First-principles data

[vdW-DF-cx] NaCl-type LaN: formation energy = -1.46 eV atom⁻¹ [measured: formation enthalpy = -72 kcal/mol, or -1.56 eV/atom (NaCl type)]
[revTPSS] PbBrF [P4/nmm]: G_iso = 18.6 GPa, effective isotropic Young modulus Y = 48.9 GPa, isotropic Poisson's ratio = 0.312, elastic stiffness c11 = 75.4 GPa, elastic stiffness c12 = 39.8 GPa, elastic stiffness c13 = 35.3 GPa
[r²SCAN+D3] H-phase Ti2AlC: longitudinal sound speed = 8.88 km s⁻¹, vT = 5.59 km s⁻¹, ΘD = 766 K [measured: longitudinal speed of sound = 8.59 km/s (polycrystal, resonant ultrasound spectroscopy), transverse speed of sound = 5.423 km/s (polycrystal, resonant ultrasound spectroscopy), Debye temperature = 732 K (polycrystal, from elastic constants, ultrasonic speeds of sound)]
[rev-vdW-DF2] D024 TiPd3: unit-cell parameter a = 5.512 Å, unit-cell parameter c = 9.003 Å [measured: a = 5.489, c = 8.964 Å (DO24)]
[HSE06+D3] LaSbS2Br2 [P2_1/c]: unit-cell parameter a = 8.716 Å, b = 9.073 Å, unit-cell parameter c = 16.722 Å, β = 104.64 °
[DFT (PBE)] C16 Zr2Ni [I4/mcm]: atomic volume = 18.5 A^3/atom [measured: volume = 18.47 Å³/atom (diffraction)]
[DFT (PBE)] ErPt3 [Pm-3m]: formation energy = -1.05 eV atom⁻¹ [measured: formation enthalpy = -374.4 kJ/mol (powder, direct synthesis calorimetry)]
[vdW-DF-cx] vysotskite (PdS) [P4_2/m]: unit-cell parameter a = 6.428 Å, unit-cell parameter c = 6.607 Å [measured: a = 6.429, c = 6.608 Å (PdS type, tP16)]
[r²SCAN+D3] B2 TiCo: formation energy = -0.42 eV atom⁻¹ [measured: formation enthalpy = -82.6 kJ/mol (298 K, direct synthesis calorimetry)]
[r²SCAN+D3] L12-ordered CoPt3: elastic stiffness c33 = 355 GPa, elastic stiffness c44 = 126 GPa, elastic stiffness c66 = 126 GPa [measured: C44 = 102 GPa (L12 ordered (Cu3Au type), single crystal, 300 K, inelastic neutron scattering)]
[r²SCANh] Cs5P5Se12 [P-4]: formation energy = -0.77 eV atom⁻¹
[revPBE] BiMg2VO6 [Pnma]: formation energy = -2.16 eV atom⁻¹
[RPBE] ErPO4 [I41/amd]: formation energy = -2.84 eV atom⁻¹ [measured: formation enthalpy = -1985 kJ/mol (powder, 298 K, oxide-melt drop solution calorimetry)]
[BEEF-vdW] KEuSiS4 [P21]: atomic volume = 26.9 A^3/atom [measured: volume = 24.64 Å³/atom (170 K, diffraction)]
[revPBE] h-YInO3: atomic volume = 14.6 A^3/atom [measured: volume = 13.86 Å³/atom (diffraction)]
[vdW-DF-cx] AlB2-type MnB2 (remark: in its own antiferromagnetic order): net magnetization = 0.00 μB/atom [measured: saturation moment per atom = 0.0633 μB (AlB2 type)]
[vdW-DF-cx] α-Mg: atomic volume = 23.0 A^3/atom [measured: volume = 23.24 Å³/atom (diffraction)]
[revPBE+D3] EuPd2Si2 [I4/mmm] (remark: without LO-TO splitting): ω_max(Γ) = 415 cm⁻¹ [measured: highest zone-centre phonon = 339 cm⁻¹ (tetragonal ThCr2Si2-type, single crystal, 300 K, Raman scattering)]
[PBE+D3] C [Fd-3m]: static relative permittivity = 5.8 [measured: static permittivity = 5.7 (cubic)]
[B3LYP] AuI [P42/ncm] (remark: it relaxed far from the starting structure): calculated energy gap = 4.37 eV
[PBE0] Zn2Mo3O8 [P6_3mc]: formation energy = -1.85 eV atom⁻¹
[revPBE] rock-salt PbSe [Fm-3m]: atomic volume = 30.9 A^3/atom [measured: volume = 28.71 Å³/atom (diffraction)]
[r²SCANh] δ-CsPbI3: calculated smallest direct gap = 3.42 eV
[PET-MAD (a learned potential that was trained on r²SCAN), at its own relaxed structure and not DFT's] AlCl3 [C2/m]: atomic volume = 23.2 A^3/atom [measured: volume = 22.09 Å³/atom (diffraction)]